Relaxed structures from a DFT study of vanadium (V, which isn't a vacancy) on In's site in InAs (F-43m)

They can include metastable forms and reference structures, such as a clean host or a free molecule. Learned potentials proposed many of the starting structures, and made any amorphous part.

A periodic cell (As27In26V, charge +2), relaxed in r2SCAN+rVV10:
54
Lattice="9.1235 0 -9.1235 0 9.1235 -9.1235 9.1235 9.1235 0" pbc="T T T"
As 10.468 10.491 -16.912
As 16.827 16.84 -16.83
As 13.682 13.681 -16.719
As 10.642 7.612 -13.672
As 7.614 10.627 -13.667
As 13.686 10.677 -13.684
As 10.652 13.682 -13.688
As 16.723 13.682 -13.68
As 13.685 16.721 -13.684
In 6.087 6.088 -12.159
In 9.13 9.117 -12.138
In 12.153 12.166 -12.148
As 10.636 4.583 -10.638
As 7.599 7.6 -10.646
As 13.672 7.612 -10.642
As 4.583 10.629 -10.633
As 10.643 10.643 -10.644
As 7.615 13.669 -10.633
As 13.688 13.682 -10.647
As 16.89 10.506 -10.47
As 10.55 16.841 -10.535
In 6.076 3.053 -9.072
In 3.047 6.088 -9.081
In 9.122 6.111 -9.124
In 6.11 9.119 -9.116
In 12.138 9.116 -9.13
In 9.124 12.14 -9.122
V 9.119 18.197 -9.127
As 7.608 4.583 -7.611
As 4.577 7.613 -7.604
As 10.643 7.599 -7.602
As 7.604 10.643 -7.602
As 13.662 10.626 -7.615
As 10.631 13.668 -7.613
In 6.076 0.047 -6.077
In 3.043 3.055 -6.076
In 9.075 3.058 -6.074
In 0.036 6.089 -6.076
In 6.072 6.086 -6.064
In 12.161 6.091 -6.087
In 3.044 9.111 -6.08
In 9.116 9.115 -6.105
In 6.098 12.167 -6.093
As 4.562 4.551 -4.562
As 7.606 7.611 -4.569
As 10.63 10.626 -4.58
In 3.058 6.084 -3.054
In 3.049 0.049 -3.045
In 0.047 3.051 -3.042
In 6.083 3.058 -3.043
In 9.096 6.089 -3.04
In 6.086 9.113 -3.037
In 3.05 3.058 -0.05
In 6.08 6.088 -0.035

A periodic cell (As27In26V, atomic moments summing to 1.8 μB), relaxed in r2SCAN+rVV10:
54
Lattice="9.1235 0 -9.1235 0 9.1235 -9.1235 9.1235 9.1235 0" pbc="T T T"
As 10.534 10.548 -16.839
As 16.783 16.792 -16.784
As 13.676 13.672 -16.733
In 9.12 6.101 -15.206
In 12.141 9.154 -15.23
As 10.648 7.613 -13.686
As 7.602 10.647 -13.682
As 13.685 10.653 -13.685
As 10.639 13.672 -13.695
As 16.731 13.676 -13.677
As 13.683 16.724 -13.686
In 6.083 6.08 -12.162
In 12.17 6.094 -12.167
In 9.123 9.125 -12.163
In 12.163 12.169 -12.16
In 9.135 15.22 -12.159
In 9.125 3.021 -12.136
In 15.229 9.153 -12.14
As 10.647 4.567 -10.648
As 7.603 7.601 -10.644
As 13.686 7.612 -10.646
As 4.568 10.648 -10.643
As 10.642 10.643 -10.643
As 7.608 13.691 -10.64
As 13.692 13.675 -10.636
As 10.589 16.792 -10.582
As 16.832 10.555 -10.535
In 6.109 3.022 -9.118
In 12.136 3.019 -9.125
In 3.04 6.101 -9.12
In 9.124 6.083 -9.124
In 15.21 6.098 -9.118
In 6.086 9.125 -9.123
In 12.162 9.125 -9.122
In 9.126 12.168 -9.121
V 9.119 18.177 -9.126
As 7.599 4.568 -7.6
As 4.564 7.612 -7.596
As 10.641 7.601 -7.604
As 7.605 10.644 -7.604
As 13.678 10.646 -7.603
As 10.641 13.692 -7.603
In 6.09 0.012 -6.09
In 9.123 3.019 -6.112
In 3.04 3.056 -6.08
In 6.081 6.093 -6.073
In 12.163 6.079 -6.085
In 9.125 9.125 -6.082
In 6.086 12.17 -6.084
As 4.562 4.565 -4.56
As 7.603 7.611 -4.557
As 10.643 10.646 -4.564
In 3.034 0.012 -3.029
In 6.087 3.057 -3.038

A periodic cell (As27In26V, charge -2, atomic moments summing to 3.1 μB), relaxed in r2SCAN+rVV10 with forces of up to 0.11 eV/Å left:
54
Lattice="9.1235 0 -9.1235 0 9.1235 -9.1235 9.1235 9.1235 0" pbc="T T T"
In 12.134 12.136 -18.19
In 15.25 15.236 -18.199
As 10.568 10.554 -16.799
As 16.84 16.824 -16.836
As 13.684 13.687 -16.729
In 15.255 18.221 -15.254
In 12.142 9.171 -15.223
In 9.179 12.137 -15.233
In 15.195 12.174 -15.193
In 12.179 15.199 -15.193
In 18.202 15.237 -15.244
As 10.643 7.593 -13.701
As 7.608 10.647 -13.696
As 13.687 10.644 -13.683
As 10.645 13.685 -13.688
As 16.726 13.691 -13.683
As 13.684 16.76 -13.685
In 12.157 6.089 -12.152
In 9.128 9.118 -12.174
In 6.088 12.164 -12.156
In 12.178 12.174 -12.174
In 15.191 15.201 -12.176
In 15.232 9.166 -12.142
In 18.191 12.137 -12.138
In 9.174 15.234 -12.125
In 12.113 18.221 -12.115
As 10.645 4.532 -10.647
As 7.602 7.594 -10.643
As 13.706 7.593 -10.642
As 4.548 10.645 -10.638
As 10.646 10.643 -10.645
As 16.801 10.557 -10.572
As 7.604 13.697 -10.645
As 13.685 13.691 -10.638
As 10.53 16.825 -10.532
In 15.234 12.135 -9.178
In 12.122 15.24 -9.166
V 9.12 0.04 -9.125
In 9.124 6.055 -9.123
In 6.07 9.117 -9.117
In 12.178 9.116 -9.128
In 9.126 12.18 -9.12
As 7.599 4.532 -7.601
As 4.542 7.595 -7.601
As 10.643 7.593 -7.604
As 7.601 10.643 -7.601
As 13.696 10.645 -7.609
As 10.648 13.698 -7.598
In 6.093 6.089 -6.09
In 9.12 9.116 -6.069
In 12.163 12.163 -6.084
As 4.562 4.561 -4.56
As 10.638 10.647 -4.551
As 7.606 7.591 -4.543

A periodic cell (As27In26V, charge -1, atomic moments summing to 2.5 μB), relaxed in r2SCAN+rVV10 with forces of up to 0.16 eV/Å left:
54
Lattice="9.1235 0 -9.1235 0 9.1235 -9.1235 9.1235 9.1235 0" pbc="T T T"
In 12.144 12.133 -18.216
In 15.23 15.238 -18.217
As 10.594 10.552 -16.772
As 16.825 16.819 -16.838
As 13.681 13.682 -16.732
In 12.161 9.148 -15.208
In 9.154 12.134 -15.222
In 15.2 12.172 -15.201
In 12.17 15.2 -15.2
In 18.214 15.246 -15.234
In 15.245 18.219 -15.244
As 10.645 7.599 -13.691
As 7.598 10.642 -13.691
As 13.683 10.648 -13.686
As 10.642 13.682 -13.687
As 16.731 13.683 -13.684
As 13.684 16.736 -13.685
In 12.158 6.085 -12.155
In 9.125 9.125 -12.17
In 15.209 9.149 -12.162
In 6.087 12.171 -12.159
In 12.17 12.171 -12.167
In 15.201 15.201 -12.167
In 18.217 12.13 -12.141
In 9.157 15.236 -12.139
In 12.126 18.219 -12.124
As 10.642 4.539 -10.644
As 7.604 7.598 -10.641
As 13.69 7.6 -10.646
As 16.78 10.538 -10.592
As 4.555 10.641 -10.647
As 10.641 10.644 -10.642
As 7.601 13.699 -10.646
As 13.687 13.683 -10.635
As 10.536 16.817 -10.543
In 15.232 12.128 -9.15
In 12.135 15.245 -9.15
V 9.129 0.056 -9.12
In 9.125 6.069 -9.121
In 6.078 9.126 -9.12
In 12.171 9.125 -9.123
In 9.125 12.183 -9.122
As 7.604 4.539 -7.603
As 4.558 7.599 -7.6
As 10.642 7.599 -7.604
As 7.606 10.646 -7.604
As 13.69 10.642 -7.598
As 10.645 13.7 -7.598
In 3.043 3.051 -6.08
In 6.093 6.085 -6.087
In 9.123 9.125 -6.074
As 4.564 4.567 -4.559
As 7.602 7.599 -4.554
As 10.649 10.643 -4.556

A periodic cell (As27In26V, charge +1, atomic moments summing to 1.2 μB), relaxed in r2SCAN+rVV10:
54
Lattice="9.1235 0 -9.1235 0 9.1235 -9.1235 9.1235 9.1235 0" pbc="T T T"
As 10.538 10.534 -16.838
As 16.784 16.792 -16.787
As 13.676 13.67 -16.732
In 9.123 6.102 -15.213
In 12.141 9.149 -15.227
In 15.207 12.172 -15.206
In 12.167 15.209 -15.202
As 10.645 7.605 -13.683
As 7.604 10.642 -13.686
As 13.683 10.643 -13.687
As 10.641 13.672 -13.69
As 16.731 13.673 -13.681
As 13.686 16.73 -13.684
In 6.081 6.083 -12.166
In 12.17 6.094 -12.165
In 9.122 9.133 -12.163
In 12.165 12.172 -12.16
In 9.126 3.031 -12.142
In 15.225 9.15 -12.144
As 10.641 4.569 -10.643
As 7.598 7.6 -10.647
As 13.686 7.605 -10.642
As 4.562 10.645 -10.645
As 10.644 10.639 -10.643
As 7.606 13.683 -10.642
As 13.693 13.672 -10.635
As 10.594 16.794 -10.577
As 16.822 10.546 -10.541
In 6.108 3.03 -9.115
In 12.137 3.03 -9.126
In 3.037 6.099 -9.119
In 9.123 6.099 -9.123
In 15.214 6.099 -9.119
In 6.082 9.136 -9.125
In 12.165 9.135 -9.119
In 9.124 12.171 -9.122
V 9.115 18.188 -9.131
As 7.607 4.569 -7.602
As 4.564 7.607 -7.6
As 10.647 7.599 -7.6
As 7.603 10.639 -7.603
As 13.684 10.642 -7.6
As 10.641 13.682 -7.603
In 6.094 0.005 -6.093
In 9.125 3.031 -6.104
In 3.039 3.055 -6.079
In 6.082 6.094 -6.076
In 9.125 9.133 -6.081
As 4.562 4.563 -4.561
As 7.604 7.604 -4.559
As 10.643 10.64 -4.56
In 3.033 0.005 -3.028
In 6.087 3.058 -3.041
In 9.131 6.105 -3.027

A periodic cell (As64In63V, atomic moments summing to 1.8 μB), relaxed in r2SCAN+rVV10 with forces of up to 0.11 eV/Å left:
128
Lattice="-12.1647 0 12.1647 0 12.1647 12.1647 -12.1647 12.1647 0" pbc="T T T"
In -6.078 6.079 0.001
In -6.081 3.04 3.042
In -9.124 6.085 3.041
In -3.042 6.082 3.042
In -6.084 9.125 3.041
As -4.562 4.561 4.563
As -7.603 7.603 4.562
As -10.645 10.646 4.56
As -13.685 13.683 4.559
In -9.123 3.04 6.085
In -3.041 3.04 6.081
In -12.164 6.079 6.086
In -6.082 6.084 6.083
In 0 6.079 6.079
In -15.206 9.123 6.081
In -9.124 9.126 6.08
In -3.039 9.126 6.086
In -18.247 12.163 6.083
In -12.165 12.166 6.082
In -6.082 12.164 6.083
In -9.124 15.206 6.08
As -7.602 4.561 7.603
As -10.646 7.604 7.603
As -4.561 7.603 7.604
As -13.687 10.644 7.601
As -7.604 10.645 7.604
As -16.726 13.682 7.603
As -10.643 13.687 7.603
As -13.685 16.726 7.602
In -6.083 3.04 9.123
In -15.205 6.078 9.125
In -9.123 6.083 9.123
In -3.039 6.085 9.125
In -12.167 9.125 9.124
In -6.08 9.125 9.125
In -15.205 12.164 9.124
In -9.124 12.166 9.125
In -12.164 15.207 9.124
In -6.079 15.206 9.125
As -10.643 4.561 10.645
As -13.685 7.602 10.643
As -7.603 7.603 10.646
As -16.728 10.643 10.642
As -10.644 10.644 10.645
As -4.56 10.645 10.647
As -19.769 13.684 10.643
As -13.685 13.686 10.644
As -7.603 13.687 10.643
As -16.726 16.726 10.644
As -10.642 16.728 10.643
As -13.683 19.771 10.646
In -12.164 6.082 12.165
In -6.085 6.079 12.165
In -15.205 9.125 12.163
In -9.124 9.124 12.167
In -18.247 12.166 12.165
In -12.165 12.165 12.165
In -6.082 12.165 12.166
In -21.315 15.178 12.17
In -15.205 15.207 12.166
In -9.123 15.207 12.165
In -12.164 18.249 12.166
In -15.186 21.308 12.173
V -12.168 24.319 12.163
As -22.894 13.596 13.6
As -13.605 22.885 13.605
As -13.684 4.561 13.686
As -16.725 7.604 13.684
As -10.643 7.602 13.686
As -19.767 10.646 13.684
As -13.684 10.644 13.685
As -7.601 10.643 13.688
As -16.726 13.687 13.686
As -10.643 13.686 13.686
As -4.56 13.683 13.687
As -19.78 16.713 13.679
As -13.686 16.728 13.687
As -7.602 16.726 13.686
As -16.719 19.773 13.682
As -10.644 19.771 13.685
In -9.125 6.078 15.204
In -12.163 9.125 15.206
In -21.311 12.173 15.182
In -15.204 12.166 15.206
In -9.123 12.165 15.206
In -24.324 15.178 15.179
In -18.25 15.206 15.205
In -12.164 15.207 15.206
In -15.207 18.248 15.207
In -18.245 21.287 15.207
In -12.173 21.309 15.187
In -15.184 24.321 15.183
As -13.684 7.603 16.726
As -16.725 10.645 16.726
As -10.641 10.643 16.728
As -19.776 13.681 16.718
As -13.685 13.687 16.727
As -7.602 13.683 16.727
As -22.814 16.713 16.713
As -16.728 16.725 16.728
As -10.643 16.726 16.727
As -19.768 19.765 16.725
As -13.682 19.773 16.72
As -16.717 22.811 16.717
In -12.164 12.165 18.248
In -15.205 15.206 18.25
In -18.247 18.247 18.247
In -21.287 21.287 18.249
As -13.682 10.645 19.771
As -16.716 13.682 19.778
As -10.643 13.682 19.771
As -19.766 16.725 19.766
As -13.68 16.713 19.781
As -22.811 19.773 19.774
As -16.725 19.765 19.768
As -19.776 22.811 19.777
In -15.182 12.171 21.312
In -12.168 15.179 21.315
In -21.286 18.248 21.288
In -24.319 21.309 21.309
In -18.248 21.287 21.288
In -21.31 24.32 21.312
As -16.713 16.713 22.815
As -19.773 19.773 22.813
As -13.602 13.599 22.892
As -22.889 22.886 22.892
In -15.179 15.179 24.326
In -21.306 21.309 24.323

A periodic cell (As27In26V, net moment 2 μB), relaxed in HSE06:
54
Lattice="9.1235 0 -9.1235 0 9.1235 -9.1235 9.1235 9.1235 0" pbc="T T T"
As 10.545 10.557 -16.828
As 16.774 16.782 -16.774
As 13.676 13.674 -16.736
In 9.12 6.099 -15.207
In 12.14 9.155 -15.23
In 15.206 12.171 -15.205
In 12.165 15.202 -15.205
As 10.648 7.613 -13.689
As 7.604 10.648 -13.683
As 13.685 10.647 -13.685
As 10.636 13.674 -13.694
As 16.735 13.675 -13.677
As 13.684 16.73 -13.685
In 12.168 6.094 -12.165
In 9.124 9.125 -12.164
In 12.165 12.17 -12.164
In 9.134 15.22 -12.159
In 15.205 15.202 -12.164
In 9.125 3.022 -12.135
In 15.229 9.153 -12.14
As 10.646 4.567 -10.645
As 7.601 7.602 -10.646
As 13.689 7.611 -10.646
As 4.566 10.647 -10.642
As 10.643 10.647 -10.644
As 7.607 13.693 -10.642
As 13.692 13.675 -10.634
As 10.599 16.782 -10.591
As 16.819 10.568 -10.547
In 6.109 3.022 -9.118
In 12.135 3.018 -9.123
In 3.04 6.098 -9.121
In 9.123 6.084 -9.123
In 15.21 6.096 -9.118
In 6.085 9.125 -9.121
In 12.163 9.124 -9.123
In 9.124 12.169 -9.121
V 9.116 18.177 -9.13
As 7.602 4.567 -7.599
As 4.56 7.613 -7.596
As 10.644 7.6 -7.602
As 7.604 10.646 -7.601
As 13.68 10.646 -7.603
As 10.641 13.691 -7.603
In 6.091 0.013 -6.09
In 9.127 3.017 -6.112
In 3.041 3.053 -6.08
In 6.083 6.095 -6.077
In 9.124 9.124 -6.081
As 4.563 4.568 -4.56
As 7.601 7.611 -4.554
As 10.642 10.646 -4.564
In 3.033 0.013 -3.029
In 6.086 3.053 -3.038

A periodic cell (As27In26V, charge +2), relaxed in HSE06:
54
Lattice="9.1235 0 -9.1235 0 9.1235 -9.1235 9.1235 9.1235 0" pbc="T T T"
As 10.468 10.491 -16.912
As 16.827 16.84 -16.83
As 13.682 13.681 -16.719
As 10.642 7.612 -13.672
As 7.614 10.627 -13.667
As 13.686 10.677 -13.684
As 10.652 13.682 -13.688
As 16.723 13.682 -13.68
As 13.685 16.721 -13.684
In 6.087 6.088 -12.159
In 9.13 9.117 -12.138
In 12.153 12.166 -12.148
As 10.636 4.583 -10.638
As 7.599 7.6 -10.646
As 13.672 7.612 -10.642
As 4.583 10.629 -10.633
As 10.643 10.643 -10.644
As 7.615 13.669 -10.633
As 13.688 13.682 -10.647
As 16.89 10.506 -10.47
As 10.55 16.841 -10.535
In 6.076 3.053 -9.072
In 3.047 6.088 -9.081
In 9.122 6.111 -9.124
In 6.11 9.119 -9.116
In 12.138 9.116 -9.13
In 9.124 12.14 -9.122
V 9.119 18.197 -9.127
As 7.608 4.583 -7.611
As 4.577 7.613 -7.604
As 10.643 7.599 -7.602
As 7.604 10.643 -7.602
As 13.662 10.626 -7.615
As 10.631 13.668 -7.613
In 6.076 0.047 -6.077
In 3.043 3.055 -6.076
In 9.075 3.058 -6.074
In 0.036 6.089 -6.076
In 6.072 6.086 -6.064
In 12.161 6.091 -6.087
In 3.044 9.111 -6.08
In 9.116 9.115 -6.105
In 6.098 12.167 -6.093
As 4.562 4.551 -4.562
As 7.606 7.611 -4.569
As 10.63 10.626 -4.58
In 3.058 6.084 -3.054
In 3.049 0.049 -3.045
In 0.047 3.051 -3.042
In 6.083 3.058 -3.043
In 9.096 6.089 -3.04
In 6.086 9.113 -3.037
In 3.05 3.058 -0.05
In 6.08 6.088 -0.035

A periodic cell (As27In26V, charge +2, net moment 2 μB), relaxed in HSE06:
54
Lattice="9.1235 0 -9.1235 0 9.1235 -9.1235 9.1235 9.1235 0" pbc="T T T"
As 10.535 10.513 -16.865
As 16.769 16.816 -16.809
As 13.675 13.665 -16.733
In 9.135 6.104 -15.214
In 12.145 9.136 -15.223
In 15.208 12.175 -15.21
As 10.64 7.607 -13.681
As 7.609 10.634 -13.676
As 13.683 10.641 -13.686
As 10.647 13.673 -13.687
As 16.726 13.674 -13.682
As 13.686 16.722 -13.684
In 6.081 6.087 -12.161
In 9.123 9.131 -12.153
In 12.165 12.175 -12.156
In 15.222 9.138 -12.148
As 10.64 4.572 -10.642
As 7.598 7.592 -10.645
As 13.676 7.603 -10.646
As 4.58 10.646 -10.648
As 10.645 10.633 -10.642
As 7.614 13.681 -10.637
As 13.694 13.669 -10.635
As 10.61 16.822 -10.553
As 16.828 10.527 -10.516
In 6.1 3.031 -9.096
In 3.048 6.092 -9.101
In 9.123 6.103 -9.123
In 6.088 9.134 -9.125
In 12.159 9.133 -9.119
In 9.124 12.167 -9.122
V 9.116 18.189 -9.127
As 7.607 4.571 -7.605
As 4.574 7.604 -7.597
As 10.647 7.591 -7.601
As 7.602 10.633 -7.604
As 13.667 10.644 -7.598
As 10.633 13.68 -7.608
In 6.078 0.031 -6.081
In 9.101 3.037 -6.094
In 3.031 3.061 -6.074
In 6.083 6.092 -6.07
In 12.168 6.089 -6.084
In 9.124 9.131 -6.091
As 4.561 4.559 -4.562
As 7.608 7.605 -4.561
As 10.637 10.633 -4.569
In 3.049 0.032 -3.041
In 0.026 3.037 -3.027
In 6.094 3.064 -3.046
In 3.045 6.093 -3.048
In 9.121 6.108 -3.026
In 3.021 3.031 -0.024
In 6.078 6.092 -0.014

A periodic cell (As27In26V, charge -2, net moment 4 μB), relaxed in HSE06:
54
Lattice="9.1235 0 -9.1235 0 9.1235 -9.1235 9.1235 9.1235 0" pbc="T T T"
In 12.131 12.137 -18.186
In 15.25 15.238 -18.192
As 10.57 10.569 -16.798
As 16.823 16.802 -16.816
As 13.684 13.686 -16.733
In 15.256 18.209 -15.253
In 12.13 9.177 -15.236
In 9.184 12.137 -15.236
In 15.189 12.173 -15.188
In 12.181 15.195 -15.191
In 18.197 15.237 -15.243
As 10.644 7.595 -13.704
As 7.605 10.649 -13.701
As 13.686 10.626 -13.684
As 10.641 13.686 -13.687
As 16.729 13.689 -13.684
As 13.684 16.759 -13.685
In 12.159 6.093 -12.154
In 9.127 9.121 -12.18
In 6.091 12.162 -12.154
In 12.182 12.173 -12.181
In 15.19 15.199 -12.178
In 15.242 9.172 -12.131
In 18.189 12.141 -12.136
In 9.179 15.236 -12.123
In 12.115 18.21 -12.115
As 10.647 4.537 -10.648
As 7.6 7.596 -10.645
As 13.709 7.594 -10.643
As 4.544 10.648 -10.641
As 10.649 10.643 -10.648
As 16.796 10.579 -10.577
As 7.603 13.7 -10.644
As 13.685 13.69 -10.638
As 10.55 16.804 -10.548
In 15.236 12.139 -9.18
In 12.123 15.238 -9.171
V 9.117 0.024 -9.128
In 9.123 6.059 -9.123
In 6.065 9.121 -9.118
In 12.182 9.119 -9.126
In 9.126 12.179 -9.121
As 7.599 4.537 -7.598
As 4.539 7.596 -7.601
As 10.646 7.594 -7.601
As 7.598 10.644 -7.597
As 13.702 10.647 -7.605
As 10.646 13.7 -7.598
In 6.09 6.093 -6.088
In 9.121 9.119 -6.065
In 12.16 12.161 -6.087
As 4.563 4.56 -4.56
As 7.605 7.593 -4.539
As 10.641 10.649 -4.546

A periodic cell (As27In26V, charge -1, net moment 3 μB), relaxed in HSE06 with forces of up to 0.12 eV/Å left:
54
Lattice="9.1235 0 -9.1235 0 9.1235 -9.1235 9.1235 9.1235 0" pbc="T T T"
In 12.148 12.136 -18.214
In 15.233 15.24 -18.217
As 16.803 16.805 -16.814
As 10.625 10.574 -16.742
As 13.686 13.687 -16.737
In 12.168 9.14 -15.201
In 9.156 12.137 -15.218
In 15.201 12.176 -15.2
In 12.173 15.199 -15.198
In 18.214 15.244 -15.236
In 15.24 18.219 -15.24
As 10.643 7.596 -13.688
As 7.599 10.641 -13.691
As 13.684 10.646 -13.686
As 10.636 13.687 -13.683
As 16.737 13.688 -13.686
As 13.685 16.739 -13.685
In 12.156 6.081 -12.155
In 9.125 9.125 -12.169
In 15.204 9.142 -12.166
In 6.087 12.166 -12.159
In 12.171 12.175 -12.168
In 15.198 15.199 -12.169
In 18.213 12.132 -12.143
In 9.156 15.239 -12.137
In 12.13 18.219 -12.129
As 10.641 4.537 -10.643
As 7.602 7.596 -10.644
As 13.687 7.597 -10.646
As 4.555 10.641 -10.646
As 10.645 10.648 -10.644
As 16.753 10.556 -10.618
As 7.601 13.697 -10.647
As 13.684 13.686 -10.629
As 10.559 16.803 -10.565
In 15.229 12.13 -9.155
In 12.134 15.244 -9.152
V 9.132 0.067 -9.117
In 9.124 6.067 -9.122
In 6.078 9.124 -9.121
In 12.171 9.124 -9.123
In 9.124 12.181 -9.122
As 7.604 4.537 -7.604
As 4.559 7.597 -7.601
As 10.644 7.596 -7.602
As 7.602 10.647 -7.601
As 13.69 10.644 -7.6
As 10.646 13.698 -7.6
In 3.04 3.046 -6.082
In 6.092 6.081 -6.089
In 9.124 9.124 -6.074
As 4.563 4.563 -4.56
As 7.602 7.597 -4.558
As 10.647 10.644 -4.555

A periodic cell (As27In26V, net moment 2 μB), relaxed in DD-RSH-CAM:
54
Lattice="9.1235 0 -9.1235 0 9.1235 -9.1235 9.1235 9.1235 0" pbc="T T T"
As 10.548 10.561 -16.825
As 16.768 16.777 -16.768
As 13.676 13.674 -16.735
In 9.119 6.097 -15.205
In 12.141 9.157 -15.23
In 15.206 12.171 -15.205
In 12.165 15.201 -15.206
As 10.649 7.613 -13.69
As 7.605 10.648 -13.683
As 13.685 10.647 -13.685
As 10.636 13.673 -13.694
As 16.734 13.675 -13.677
As 13.684 16.729 -13.685
In 12.168 6.095 -12.165
In 9.124 9.125 -12.164
In 12.165 12.17 -12.164
In 9.135 15.219 -12.161
In 15.205 15.202 -12.164
In 9.123 3.023 -12.136
In 15.228 9.155 -12.14
As 10.647 4.567 -10.645
As 7.601 7.601 -10.646
As 13.69 7.612 -10.647
As 4.567 10.648 -10.641
As 10.643 10.646 -10.644
As 16.815 10.572 -10.551
As 7.607 13.694 -10.641
As 13.692 13.675 -10.634
As 10.605 16.777 -10.597
In 6.108 3.023 -9.119
In 12.136 3.018 -9.121
In 3.042 6.097 -9.121
In 9.123 6.083 -9.123
In 15.209 6.095 -9.117
In 6.085 9.125 -9.121
In 12.163 9.124 -9.123
In 9.124 12.168 -9.121
V 9.116 18.174 -9.13
As 7.601 4.566 -7.598
As 4.56 7.614 -7.595
As 10.644 7.6 -7.602
As 7.604 10.646 -7.601
As 13.679 10.647 -7.604
As 10.641 13.692 -7.603
In 6.09 0.013 -6.089
In 9.128 3.018 -6.112
In 3.04 3.053 -6.08
In 6.083 6.095 -6.076
In 9.123 9.123 -6.081
As 4.563 4.568 -4.56
As 7.601 7.611 -4.553
As 10.641 10.647 -4.564
In 3.035 0.013 -3.031
In 6.087 3.053 -3.038

A periodic cell (As27In26V, charge +2), relaxed in DD-RSH-CAM:
54
Lattice="9.1235 0 -9.1235 0 9.1235 -9.1235 9.1235 9.1235 0" pbc="T T T"
As 10.459 10.482 -16.922
As 16.825 16.85 -16.826
As 13.684 13.682 -16.724
As 10.646 7.615 -13.678
As 7.617 10.633 -13.666
As 13.687 10.662 -13.684
As 10.646 13.682 -13.686
As 16.726 13.682 -13.682
As 13.685 16.721 -13.685
In 6.089 6.088 -12.157
In 12.155 12.162 -12.153
In 9.131 9.118 -12.142
As 10.637 4.577 -10.637
As 7.602 7.602 -10.645
As 13.677 7.614 -10.645
As 4.583 10.634 -10.631
As 10.643 10.644 -10.644
As 7.614 13.674 -10.635
As 13.686 13.681 -10.644
As 16.899 10.5 -10.461
As 10.552 16.852 -10.536
In 6.08 3.046 -9.07
In 3.044 6.09 -9.077
In 9.123 6.105 -9.123
In 6.106 9.119 -9.116
In 12.141 9.115 -9.13
In 9.123 12.144 -9.123
V 9.117 18.187 -9.128
As 7.61 4.577 -7.609
As 4.571 7.616 -7.6
As 10.643 7.6 -7.602
As 7.603 10.644 -7.601
As 13.661 10.631 -7.615
As 10.633 13.671 -7.611
In 6.075 0.061 -6.074
In 9.08 3.046 -6.081
In 3.042 3.053 -6.077
In 0.039 6.091 -6.08
In 6.073 6.085 -6.067
In 12.158 6.088 -6.089
In 3.034 9.116 -6.089
In 9.116 9.115 -6.102
In 6.094 12.163 -6.091
As 4.561 4.554 -4.562
As 7.602 7.613 -4.565
As 10.63 10.632 -4.581
In 3.054 6.084 -3.052
In 3.051 0.061 -3.048
In 0.047 3.044 -3.038
In 6.084 3.055 -3.043
In 9.093 6.093 -3.037
In 6.094 9.116 -3.029
In 3.044 3.047 -0.048
In 6.084 6.09 -0.038

A periodic cell (As27In26V, charge +2, net moment 2 μB), relaxed in DD-RSH-CAM with forces of up to 0.11 eV/Å left:
54
Lattice="9.1235 0 -9.1235 0 9.1235 -9.1235 9.1235 9.1235 0" pbc="T T T"
As 10.56 10.571 -16.813
As 16.77 16.778 -16.768
As 13.681 13.662 -16.738
In 9.117 6.104 -15.212
In 12.14 9.164 -15.231
In 15.206 12.184 -15.202
In 12.171 15.21 -15.198
As 10.646 7.599 -13.685
As 7.598 10.64 -13.682
As 13.684 10.628 -13.686
As 10.633 13.663 -13.69
As 16.738 13.666 -13.68
As 13.686 16.723 -13.684
In 12.166 6.1 -12.165
In 9.118 9.144 -12.168
In 12.167 12.184 -12.164
In 15.2 15.207 -12.169
In 9.124 3.03 -12.142
In 15.227 9.164 -12.14
As 4.568 10.641 -10.65
As 10.645 4.559 -10.645
As 7.598 7.585 -10.648
As 13.685 7.598 -10.644
As 10.644 10.628 -10.645
As 16.802 10.581 -10.563
As 7.608 13.676 -10.641
As 13.688 13.665 -10.63
As 10.606 16.778 -10.596
In 6.103 3.03 -9.119
In 12.141 3.029 -9.121
In 3.037 6.103 -9.125
In 9.123 6.096 -9.123
In 15.213 6.104 -9.113
In 6.08 9.145 -9.128
In 12.167 9.144 -9.116
In 9.125 12.179 -9.121
V 9.117 18.202 -9.129
As 7.603 4.559 -7.599
As 4.564 7.599 -7.598
As 10.648 7.583 -7.598
As 7.602 10.628 -7.601
As 13.679 10.639 -7.595
As 10.641 13.676 -7.603
In 6.086 0.005 -6.086
In 9.128 3.028 -6.106
In 3.039 3.059 -6.082
In 6.084 6.101 -6.078
In 9.13 9.144 -6.077
As 4.562 4.557 -4.561
As 7.604 7.598 -4.558
As 10.65 10.639 -4.563
In 3.039 0.005 -3.034
In 6.087 3.062 -3.039
In 9.137 6.105 -3.031

A periodic cell (As27In26V, charge -2, net moment 4 μB), relaxed in DD-RSH-CAM:
54
Lattice="9.1235 0 -9.1235 0 9.1235 -9.1235 9.1235 9.1235 0" pbc="T T T"
In 12.139 12.119 -18.202
In 15.234 15.231 -18.203
As 10.615 10.544 -16.756
As 16.806 16.777 -16.767
As 13.68 13.681 -16.736
In 12.165 9.138 -15.204
In 9.168 12.119 -15.23
In 15.192 12.166 -15.215
In 12.162 15.198 -15.208
In 18.23 15.231 -15.217
In 15.244 18.222 -15.233
As 10.66 7.582 -13.677
As 7.604 10.638 -13.684
As 13.68 10.653 -13.691
As 10.636 13.682 -13.691
As 16.722 13.698 -13.698
As 13.679 16.746 -13.69
In 6.076 6.093 -12.168
In 9.132 9.116 -12.166
In 15.189 9.139 -12.182
In 6.095 12.171 -12.152
In 12.156 12.166 -12.178
In 18.222 12.176 -12.166
In 12.177 6.08 -12.137
In 9.169 15.232 -12.136
In 12.135 18.223 -12.125
As 16.692 10.659 -10.681
As 10.649 4.537 -10.637
As 7.606 7.593 -10.638
As 13.71 7.603 -10.632
As 4.563 10.639 -10.642
As 10.646 10.648 -10.641
As 7.611 13.708 -10.637
As 13.669 13.698 -10.646
As 10.6 16.782 -10.56
V 18.18 9.199 -9.182
In 9.13 6.068 -9.115
In 6.078 9.116 -9.113
In 12.168 9.12 -9.132
In 9.117 12.17 -9.129
In 15.206 12.174 -9.149
In 12.15 15.234 -9.139
As 7.609 4.536 -7.596
As 4.568 7.582 -7.585
As 10.646 7.608 -7.601
As 7.605 10.647 -7.601
As 13.697 10.643 -7.608
As 10.646 13.69 -7.6
In 3.043 3.036 -6.08
In 6.109 6.079 -6.068
In 9.115 9.119 -6.08
As 4.563 4.556 -4.558
As 7.616 7.603 -4.537
As 10.639 10.643 -4.55
